First-principles data

formula, symmetry, observed, theory, result
spinel CrFeZnO4, Imma, -, r2SCAN+U, D_calc 5.34 g/cc; energy above the convex hull of competing phases 0 meV atom⁻¹
La3Tl, Pm-3m, volume = 32.39 Å³/atom (diffraction), r2SCAN meta-GGA, volume 33 Å³/atom